Relaxed structures from a DFT study of interstitial Fe in BN (F-43m)

They can include metastable forms, forms that only their symmetry keeps from distorting, and reference structures, such as a clean host or a free molecule. Many lattices were held, and may come from another functional.

A supercell with the defect (32 B, 1 Fe and 32 N atoms, charge +1, net moment 1 μB), relaxed in r2SCAN:
65
Lattice="0 7.2267 0 -7.2267 0 0 0 0 7.2267" pbc="T T T"
B -1.834 1.776 0.023
B -5.424 5.386 0.015
B -3.601 7.201 0.02
B -5.287 1.884 0.176
N -2.726 0.895 0.936
N -0.897 2.699 0.891
N -4.452 2.772 0.943
N -6.326 4.512 0.922
N -2.713 4.51 0.907
N -4.529 6.321 0.903
N -6.222 1.013 1.016
N -0.95 6.258 0.964
B -5.407 0.007 1.821
B -7.215 1.83 1.82
B -3.585 1.809 1.838
B -5.414 3.641 1.827
B -1.801 3.606 1.802
B -7.225 5.403 1.826
B -3.618 5.421 1.808
B -1.825 7.225 1.829
N -4.494 0.91 2.722
N -0.905 0.905 2.704
N -6.314 2.738 2.717
N -2.698 2.713 2.715
N -4.512 4.526 2.712
N -0.904 4.515 2.705
N -6.325 6.331 2.705
N -2.715 6.32 2.713
B -3.596 0.006 3.6
B -0.017 0 3.591
B -5.382 1.836 3.589
B -1.811 1.801 3.599
B -7.218 3.649 3.576
B -3.603 3.62 3.612
B -5.423 5.421 3.588
B -1.811 5.416 3.608
N -6.314 0.934 4.44
N -2.712 0.902 4.505
N -4.503 2.721 4.517
N -0.936 2.748 4.479
N -6.319 4.528 4.48
N -2.711 4.515 4.515
N -4.49 6.296 4.487
N -0.91 6.32 4.505
B -7.149 2.071 5.233
B -5.309 7.141 5.344
B -3.591 1.819 5.413
B -1.829 3.619 5.424
B -5.385 3.669 5.401
B -3.604 5.399 5.424
B -0.024 5.372 5.379
B -1.853 7.198 5.397
N -4.44 0.894 6.335
N -2.704 2.704 6.324
N -6.323 2.872 6.278
N -4.498 4.522 6.323
N -0.938 4.509 6.316
N -6.367 6.174 6.315
N -2.736 6.29 6.321
N -1.071 0.765 6.4
Fe -6.422 0.91 6.369
B -0.277 6.955 7.149
B -3.588 3.628 7.225
B -0.018 3.644 7.225
B -1.854 5.377 7.224

A supercell with the defect (108 B, 1 Fe and 108 N atoms, charge +1, net moment 1 μB), relaxed in r2SCAN:
217
Lattice="0 10.84 0 -10.84 0 0 0 0 10.84" pbc="T T T"
B -5.414 1.806 0.006
B -1.847 1.772 0.025
B -3.616 3.609 0.003
B -7.188 3.652 0.002
B -0.016 3.658 0.002
B -9.029 5.431 0.005
B -5.413 5.423 0.004
B -1.823 5.423 0.003
B -7.223 7.219 0.004
B -3.633 7.208 0.002
B -0.013 7.208 0.005
B -9.045 8.985 0.018
B -5.423 9.018 0.006
B -1.873 8.965 -0.001
B -7.2 10.819 0.019
B -3.636 10.822 0.009
B -8.902 1.896 0.175
N -6.315 0.901 0.917
N -2.744 0.889 0.934
N -4.518 2.707 0.909
N -0.899 2.7 0.891
N -8.06 2.783 0.946
N -9.936 4.531 0.914
N -6.306 4.532 0.909
N -2.714 4.511 0.905
N -8.129 6.323 0.91
N -4.522 6.317 0.908
N -0.914 6.316 0.909
N -9.946 8.104 0.922
N -6.329 8.125 0.908
N -2.738 8.101 0.913
N -8.142 9.933 0.9
N -4.528 9.925 0.913
N -9.83 1.021 1.02
N -0.963 9.854 0.972
B -9.019 0.004 1.828
B -10.832 1.832 1.83
B -7.19 1.813 1.843
B -3.627 1.8 1.823
B -5.411 3.618 1.813
B -1.809 3.608 1.805
B -9.028 3.651 1.839
B -7.22 5.428 1.814
B -3.616 5.415 1.811
B -0.005 5.423 1.817
B -9.036 7.216 1.82
B -5.424 7.223 1.812
B -1.817 7.211 1.817
B -7.232 9.027 1.812
B -3.629 9.022 1.818
B -0.004 8.996 1.839
B -5.42 10.833 1.82
B -1.839 10.832 1.838
N -8.11 0.908 2.732
N -4.524 0.899 2.724
N -0.905 0.9 2.711
N -9.932 2.736 2.734
N -6.308 2.716 2.726
N -2.712 2.706 2.712
N -8.124 4.532 2.724
N -4.514 4.516 2.714
N -0.906 4.513 2.711
N -9.94 6.32 2.72
N -6.323 6.325 2.715
N -2.716 6.315 2.715
N -8.134 8.128 2.714
N -4.524 8.124 2.716
N -0.911 8.112 2.727
N -9.941 9.934 2.712
N -6.328 9.933 2.715
N -2.726 9.927 2.726
B -7.22 0 3.624
B -9.027 1.816 3.623
B -5.413 1.807 3.625
B -1.81 1.805 3.614
B -7.219 3.621 3.622
B -3.612 3.612 3.615
B 0 3.624 3.623
B -9.032 5.429 3.622
B -5.418 5.421 3.616
B -1.811 5.415 3.614
B -7.227 7.227 3.616
B -3.619 7.221 3.617
B -0.006 7.219 3.622
B -9.035 9.032 3.616
B -5.425 9.029 3.617
B -1.815 9.024 3.623
B -3.623 10.834 3.623
B -0.004 10.838 3.613
N -9.937 0.905 4.517
N -6.318 0.904 4.522
N -2.714 0.9 4.517
N -8.123 2.717 4.52
N -4.514 2.71 4.52
N -0.905 2.71 4.517
N -9.936 4.526 4.519
N -6.319 4.52 4.519
N -2.712 4.513 4.517
N -8.129 6.327 4.518
N -4.519 6.321 4.518
N -0.908 6.319 4.516
N -9.94 8.13 4.516
N -6.327 8.129 4.518
N -2.717 8.123 4.519
N -8.132 9.937 4.519
N -4.523 9.932 4.52
N -0.908 9.934 4.517
B -9.034 0 5.414
B -7.215 1.812 5.414
B -3.616 1.805 5.417
B -0.002 1.81 5.412
B -9.026 3.628 5.411
B -5.415 3.616 5.419
B -1.811 3.613 5.414
B -7.222 5.425 5.418
B -3.616 5.417 5.419
B -0.002 5.428 5.41
B -9.035 7.227 5.412
B -5.422 7.225 5.419
B -1.814 7.221 5.417
B -7.228 9.031 5.416
B -3.621 9.027 5.419
B -0.007 9.028 5.414
B -5.418 10.838 5.417
B -1.817 10.835 5.413
N -8.119 0.908 6.314
N -4.52 0.901 6.319
N -0.912 0.903 6.317
N -9.931 2.726 6.31
N -6.318 2.713 6.322
N -2.715 2.708 6.319
N -8.125 4.524 6.319
N -4.517 4.516 6.322
N -0.908 4.527 6.309
N -9.939 6.326 6.31
N -6.323 6.324 6.322
N -2.716 6.319 6.321
N -8.132 8.126 6.316
N -4.522 8.126 6.322
N -0.911 8.123 6.316
N -9.941 9.933 6.32
N -6.321 9.934 6.318
N -2.719 9.931 6.318
B -7.203 0.003 7.204
B -8.996 1.838 7.189
B -5.414 1.808 7.221
B -1.828 1.798 7.208
B -7.213 3.626 7.219
B -3.618 3.612 7.224
B -10.833 3.661 7.183
B -9.028 5.437 7.21
B -5.418 5.421 7.223
B -1.816 5.421 7.221
B -7.225 7.224 7.222
B -3.621 7.22 7.222
B -0.008 7.213 7.208
B -9.043 9.008 7.203
B -5.422 9.028 7.223
B -1.821 9.02 7.214
B -3.626 10.833 7.216
B -0.024 10.83 7.204
N -9.927 0.93 8.053
N -6.318 0.904 8.125
N -2.728 0.895 8.117
N -8.117 2.725 8.127
N -4.517 2.708 8.129
N -0.937 2.753 8.092
N -9.93 4.547 8.107
N -6.317 4.521 8.128
N -2.72 4.518 8.129
N -8.126 6.327 8.124
N -4.521 6.319 8.128
N -0.914 6.318 8.121
N -9.945 8.103 8.108
N -6.322 8.121 8.128
N -2.724 8.118 8.124
N -8.103 9.902 8.101
N -4.527 9.929 8.126
N -0.917 9.921 8.12
B -10.757 2.075 8.847
B -8.916 10.766 8.95
B -7.197 1.828 9.026
B -3.62 1.802 9.032
B -5.412 3.619 9.031
B -1.832 3.633 9.042
B -8.993 3.685 9.016
B -7.212 5.435 9.03
B -3.624 5.417 9.032
B -0.008 5.431 9.025
B -9.034 7.216 9.027
B -5.422 7.217 9.033
B -1.831 7.205 9.026
B -7.208 9.005 9.04
B -3.641 9.009 9.03
B -0.032 8.961 8.996
B -5.418 10.833 9.033
B -1.872 10.799 9.009
N -8.05 0.899 9.946
N -4.522 0.896 9.939
N -6.311 2.721 9.939
N -2.714 2.7 9.938
N -9.927 2.872 9.897
N -8.105 4.547 9.936
N -4.516 4.514 9.938
N -0.922 4.535 9.935
N -9.941 6.321 9.936
N -6.318 6.324 9.937
N -2.728 6.314 9.936
N -8.129 8.115 9.938
N -4.531 8.113 9.938
N -0.937 8.091 9.931
N -9.997 9.776 9.935
N -6.318 9.922 9.94
N -2.759 9.891 9.934
N -1.087 0.749 10.017
Fe -10.047 0.898 9.989
B -0.297 10.546 10.759

A supercell with the defect (32 B, 1 Fe and 32 N atoms, charge +1, net moment 1 μB), relaxed in HSE06 with r2SCAN's correction to the forces for the k-mesh:
65
Lattice="0 7.1949 0 -7.1949 0 0 0 0 7.1949" pbc="T T T"
B -1.833 1.766 0.025
B -3.58 3.605 0.002
B -0.027 3.624 0.005
B -5.406 5.354 0.018
B -1.851 5.351 0.001
B -3.597 7.166 0.022
B -5.294 1.891 0.168
N -2.724 0.883 0.932
N -0.905 2.68 0.893
N -4.444 2.751 0.946
N -6.308 4.485 0.924
N -2.711 4.482 0.908
N -4.52 6.285 0.903
N -6.221 0.99 1.013
N -0.957 6.221 0.966
B -5.393 0.002 1.816
B -3.581 1.794 1.83
B -0.002 1.814 1.816
B -5.399 3.617 1.823
B -1.802 3.584 1.797
B -3.61 5.39 1.802
B -0.006 5.372 1.823
B -1.827 7.186 1.823
N -4.485 0.896 2.713
N -0.915 0.893 2.697
N -6.298 2.715 2.709
N -2.698 2.692 2.707
N -4.503 4.497 2.705
N -0.911 4.486 2.7
N -6.308 6.293 2.698
N -2.713 6.284 2.705
B -5.369 1.819 3.574
B -1.814 1.786 3.587
B -3.597 3.596 3.598
B 0 3.623 3.565
B -5.407 5.388 3.574
B -1.811 5.386 3.595
B -3.589 7.193 3.587
B -0.026 7.187 3.577
N -6.298 0.919 4.421
N -2.711 0.889 4.491
N -4.496 2.699 4.502
N -0.943 2.728 4.464
N -6.302 4.496 4.466
N -2.708 4.486 4.5
N -4.477 6.255 4.467
N -0.915 6.283 4.491
B -7.128 2.045 5.212
B -5.3 7.087 5.322
B -3.588 1.802 5.391
B -5.369 3.646 5.379
B -1.83 3.596 5.403
B -0.033 5.34 5.36
B -3.594 5.368 5.401
B -1.849 7.16 5.379
Fe -6.392 0.897 6.335
N -4.442 0.88 6.308
N -2.705 2.682 6.302
N -6.298 2.849 6.267
N -4.486 4.493 6.3
N -0.943 4.481 6.294
N -6.343 6.136 6.288
N -2.732 6.258 6.298
N -1.062 0.764 6.372
B -0.265 6.93 7.136

A supercell with the defect (32 B, 1 Fe and 32 N atoms, charge +1, net moment 1 μB), relaxed in PBEsol with r2SCAN's correction to the forces for the k-mesh:
65
Lattice="0 7.2134 0 -7.2134 0 0 0 0 7.2134" pbc="T T T"
B -1.838 1.767 0.025
B -3.587 3.617 0.002
B -0.026 3.629 0.007
B -5.424 5.371 0.019
B -1.858 5.361 0.002
B -3.607 7.185 0.021
B -5.302 1.901 0.163
N -2.733 0.885 0.937
N -0.908 2.685 0.895
N -4.45 2.763 0.948
N -6.325 4.494 0.927
N -2.718 4.494 0.912
N -4.533 6.303 0.904
N -6.221 1.012 1.012
N -0.964 6.233 0.978
B -5.407 0.004 1.816
B -3.59 1.801 1.834
B -0.001 1.82 1.818
B -5.411 3.627 1.827
B -1.807 3.593 1.802
B -3.62 5.406 1.806
B -0.007 5.384 1.83
B -1.832 7.204 1.829
N -4.498 0.9 2.719
N -0.914 0.895 2.704
N -6.313 2.722 2.717
N -2.703 2.699 2.715
N -4.514 4.51 2.713
N -0.914 4.495 2.708
N -6.324 6.311 2.704
N -2.722 6.3 2.713
B -5.38 1.828 3.584
B -1.816 1.791 3.596
B -3.604 3.607 3.607
B 0 3.631 3.577
B -5.421 5.404 3.585
B -1.817 5.398 3.604
B -3.598 7.212 3.593
B -0.025 7.204 3.588
N -6.31 0.92 4.44
N -2.718 0.892 4.5
N -4.504 2.709 4.513
N -0.943 2.733 4.478
N -6.318 4.507 4.48
N -2.715 4.497 4.512
N -4.49 6.274 4.48
N -0.919 6.298 4.5
B -7.13 2.055 5.223
B -5.297 7.142 5.325
B -3.593 1.81 5.404
B -1.832 3.603 5.417
B -5.38 3.656 5.394
B -3.606 5.384 5.415
B -0.034 5.354 5.372
B -1.858 7.176 5.386
N -4.45 0.887 6.321
N -2.709 2.689 6.318
N -6.306 2.846 6.288
N -4.499 4.508 6.317
N -0.945 4.488 6.31
N -6.375 6.152 6.314
N -2.742 6.272 6.314
N -1.077 0.75 6.394
Fe -6.428 0.883 6.365
B -0.295 6.913 7.131
